r2SCAN+D3(BJ) run on HP1-SiS2 (P21/c), +0.8% uniaxial strain along [010] finished: mean atomic volume = 22.9 A^3/atom [experimental value: unstrained SiS2 (I-42d): volume = 21.34 Å³/atom (diffraction)]
DFT (r2SCAN) run on CuFeC5N6O (I4mm) finished: mean atomic volume = 19.6 A^3/atom
r2SCAN+rVV10 run on NiIr2La2 (Immm), +4.5% biaxial strain parallel to (001) finished: mean atomic volume = 21.8 A^3/atom
DFT-LDA run on InCa4 (I4/m) finished: mean atomic volume = 34.0 A^3/atom